First-principles data

full-Heusler ScCo2Sn, biaxial ε∥ = +3%, (001) plane / DFT (LDA) / magnetization M: 0.26 Bohr magnetons per atom; vs lab value: unstrained ScCo2Sn (Fm-3m): saturation moment per atom 0.255 μB (at 4.2 or 5 K)
NiGaO3 (space group No. 194), +1% (11-20) biaxial strain, out-of-plane dimension fixed / DFT-r2SCAN / magnetization M: 0.20 Bohr magnetons per atom
NiCu (space group No. 59) / DFT-HSE06 / magnetization M: 0.45 Bohr magnetons per atom
rhombohedral lanthanum orthoferrite (space group No. 167), under 5 GPa / mBEEF / magnetization M: 0.94 Bohr magnetons per atom; vs lab value: LaFeO3 (orthorhombic perovskite, Pnma) at ambient pressure: saturation moment per atom 0.0088 μB (single crystal, in a saturating field, weak ferromagnetic moment of canted antiferromagnet)
MnFe2Ni (space group No. 166) / DFT-HSE06 / magnetization M: 2.72 Bohr magnetons per atom
AgNi2VS4 (space group P-42m), +1.2% uniaxial strain along [110] / optB86b-vdW / magnetization M: 0.21 Bohr magnetons per atom
SrMnSnSb (space group No. 63) / vdW-DF-cx / magnetization M: 0.98 Bohr magnetons per atom
MoFe3 (space group No. 139) / DFT-PBEsol (remark: doubtful) / magnetization M: 0.21 Bohr magnetons per atom
VSnSSe3 (space group No. 8) / HSE06+D3(BJ) / magnetization M: 0.17 Bohr magnetons per atom
NbIrTiAl (space group No. 216), at the lattice parameters of NbIrCuAl / DFT-r2SCAN / magnetization M: 0.72 Bohr magnetons per atom
NiTaF6 (space group No. 225) / r²SCAN+rVV10 / magnetization M: 0.12 Bohr magnetons per atom
VCo (space group No. 221) / TM / magnetization M: 0.96 Bohr magnetons per atom
SrIrFeB2 (space group No. 119) / DFT-PBEsol / magnetization M: 0.09 Bohr magnetons per atom
Co4Ni (space group No. 71), biaxial ε∥ = +2.4%, (100) plane / WC / magnetization M: 1.46 Bohr magnetons per atom
cubic perovskite strontium ferrate(IV) (space group No. 221), +4.5% axial strain along [001] at fixed cross-section / DFT-r2SCAN / magnetization M: 0.80 Bohr magnetons per atom; vs lab value: unstrained SrFeO3 (Pm-3m): saturation moment per atom 0.7 μB (in a saturating field, 4 K, pulsed-field magnetization along [111])
LiFeF4 (space group No. 65) / PBE0 / magnetization M: 0.00 Bohr magnetons per atom
RhCo3Zn4 (space group No. 123) / DFT-HSE06 (remark: doubtful: the cell isn't fully relaxed) / magnetization M: 0.63 Bohr magnetons per atom
MnAu2Ga (space group No. 225), +2.4% [110] uniaxial strain / SCAN+rVV10 / magnetization M: 1.04 Bohr magnetons per atom
Cd2MnS3 (space group No. 186), at the lattice parameters of Cd2ZnS3 / r²SCAN+rVV10 / magnetization M: 0.83 Bohr magnetons per atom
hexagonal MnPtGa / DFT-PBEsol / magnetization M: 1.15 Bohr magnetons per atom; vs lab value: saturation moment per atom 1.1 μB (single crystal, 2 K, SQUID-VSM magnetometry)
layered perovskite Sr2VO4, +3% (001) biaxial strain, out-of-plane dimension fixed / DFT-PBEsol / magnetization M: 0.12 Bohr magnetons per atom
RbFeS2 (space group C2/c) / DFT-r2SCAN / magnetization M: 0.00 Bohr magnetons per atom
EuMnSbF (space group No. 59), under 1.5 GPa / DFT-r2SCAN / magnetization M: 0.00 Bohr magnetons per atom
MnZn3Te4 (space group No. 111), biaxial ε∥ = -1.6%, (110) plane / DFT-PBEsol / magnetization M: 0.00 Bohr magnetons per atom
Sc5Co4Ni (space group No. 123) / DFT-HSE06 / magnetization M: 0.14 Bohr magnetons per atom
TiNbF6 (space group No. 225) / TPSS / magnetization M: 0.38 Bohr magnetons per atom
NbVF6 (space group No. 139), -0.5% [110] uniaxial strain / DFT-r2SCAN / magnetization M: 0.00 Bohr magnetons per atom
TiNiGe (space group No. 187), at the lattice parameters of TiIrGe / r²SCAN+rVV10 (remark: doubtful) / magnetization M: 0.03 Bohr magnetons per atom
Hf3MoCN3 (space group No. 221) / DFT-HSE06 / magnetization M: 0.24 Bohr magnetons per atom
Fe3Ni3Ga2 (space group Fmmm) / DFT (LDA) / magnetization M: 0.99 Bohr magnetons per atom
MnCo2AuN (space group P4/mmm) / DFT-HSE06 / magnetization M: 1.50 Bohr magnetons per atom
MnAlF5 (space group No. 71), biaxial ε∥ = +2.4%, (100) plane / r²SCAN+rVV10 / magnetization M: 0.71 Bohr magnetons per atom